r²SCAN gives a (100) slab of orthorhombic ordered ZnSe0.4Te0.6 (space group No. 44) (8.3 Å film) a calculated band gap of 2.33 eV. HSE predicts that the (110) surface of TiRu2Pt2Al3 (space group P4mm) (8.7 Å film) has a work function of 4.66 eV. MACE-MPA-0 (machine-learned potential) predicts that rhombohedral copper aluminium diselenide (space group No. 160) has a volume of 22.4 Å³ per atom. As measured, CuAlSe2 (I-42d) has a volume of 21.54 Å³/atom (diffraction). r²SCAN+SOC gives a neutral Sn vacancy defect (site 3 of 4) in monoclinic ordered Sn0.4Si0.1Ge0.5 (space group No. 8) (30-atom cell) a density of states within about 0.4 eV of the Fermi level of 0.204 states/eV per atom. HISS gives cubic NiPt7 (space group No. 225) (remark: doubtful: the cells may be in different spin or electronic states, so their differences needn't come from the stated change) a density of states within about 0.4 eV of the Fermi level of 0.677 states/eV per atom, a spin polarisation near the Fermi level of -59.55 % and a largest spin moment on one atom of 1.299 μB. MACE-MPA-0 (machine-learned potential) predicts that the neutral Ag self-interstitial in monoclinic AgInSn2Te4 (space group No. 10) (32-atom cell, from the pure elements) has a formation energy of 0.57 eV. PET-OMAD-S (machine-learned potential) predicts that a (10-10) slab of hexagonal GaMgPd (space group No. 189) (14.9 Å film) has a surface energy of 1.12 J/m². r²SCAN predicts that the (11-20) surface of WC-type HfS (space group P-6m2) (11.7 Å film) has a density of states within about 0.2 eV of the Fermi level of 0.564 states/eV per atom. MACE-MPA-0 (machine-learned potential) predicts that a (010) slab of orthorhombic CuSnZr (space group No. 62) (4.3 Å film) has a surface energy of 1.17 J/m². r²SCAN gives Se on the Cl site (site 2 of 3) in monoclinic AgCl5Na4 (space group No. 12) (1 in 15) a net spin moment of the cell of 1 μB and a largest spin moment on one atom of 0.503 μB. HSE predicts that a neutral B interstitial defect in tetragonal FeMnO6Sr2 (space group No. 123) (40-atom cell, from the pure elements) (remark: doubtful: it includes the strain energy of another functional's geometry) has a formation energy of -4.28 eV. GGA-PBEsol predicts that Re on the Pt site (4-fold site) in trigonal diplatinum silicide (space group No. 157) (1 in 18) has a substitution energy of 2.01 eV. r²SCAN+D3(BJ)-ATM+SOC gives SnTeS4 (space group C2/m) a hole mass (harmonic mean over directions) of 0.641 m_e. r²SCAN predicts that a (100) slab of monoclinic Ag2Au8Sc (space group No. 12) (7.1 Å film) has a mean distance to the nearest neighbour of 2.799 Å, a distance between the film's outermost nuclei of 6.129 Å and a shortest distance between two atoms of 2.767 Å. r²SCAN gives Ti4AgCu3Al4 (space group Amm2) a density of states within about 0.4 eV of the Fermi level of 0.512 states/eV per atom, a spin polarisation near the Fermi level of -0.67 % and a largest spin moment on one atom of 1.214 μB. GGA-PBEsol predicts that a neutral O interstitial in Ti2CdC (space group P63/mmc) (32-atom cell) has a density of states within about 0.4 eV of the Fermi level of 0.617 states/eV per atom. PBEsol+SOC gives a (100) slab of tetragonal InPd2Pu2 (space group No. 127) (11.1 Å film) (remark: not the ground state) a density of states within about 0.2 eV of the Fermi level of 2.965 states/eV per atom, a largest spin moment on one atom of 5.045 μB and a largest orbital moment on one atom, in size of 2.745 μB. GGA-PBEsol gives hexagonal InPdTi (space group No. 194) a formation energy of -0.49 eV per atom. r²SCAN predicts that a neutral N vacancy defect in hexagonal hafnium mononitride (space group No. 194) (36-atom cell) has a mean outward shift of the defect site's first shell of neighbours of 0.018 Å and a largest shift of a host atom of 0.071 Å. HSE gives the (0001) surface of hcp Co (space group P63/mmc) (9.9 Å film) (remark: doubtful: the cells may be in different spin or electronic states, so their differences needn't come from the stated change) a work function of 4.69 eV. In the lab, the (0001) surface of Co (P63/mmc) shows a work function of 5.1 eV (hcp, (0001) face, 300 K, photoemission). vdW-DF2 predicts that a neutral In vacancy defect in tetragonal In2S4Te (space group No. 87) (28-atom cell, from the pure elements) (remark: doubtful: it includes the strain energy of another functional's geometry) has a formation energy of 3.02 eV. EV93 predicts that tetragonal NiPd2Zn (space group No. 123) has a density of states within about 0.4 eV of the Fermi level of 0.962 states/eV per atom. DFT-LDA predicts that trigonal Al3MoN6W2 (space group No. 156) (remark: doubtful: the cell's symmetry or starting geometry may have kept it from a lower structure) has a density of states within about 0.4 eV of the Fermi level of 0.398 states/eV per atom and a largest spin moment on one atom of 0.000 μB. GGA-PBEsol gives a neutral Pt vacancy (site 2 of 3) in IrPt3Ge4 (space group Pm) (32-atom cell, from the pure elements) a formation energy of 1.46 eV.